C10H8BrN3O2 (P21/m): calculated and measured properties

Volume: experiment: 11.20 Å³/atom (250 K, diffraction); 11.25 Å³/atom (295 K, diffraction) | calculated: MACE-MPA-0+D3(BJ) (machine-learned potential) 11.59 Å³/atom; PET-OMAD-S+D3(BJ) (machine-learned potential) 10.35 Å³/atom; rVV10 10.52 Å³/atom; r2SCAN+D3(BJ) 10.6 Å³/atom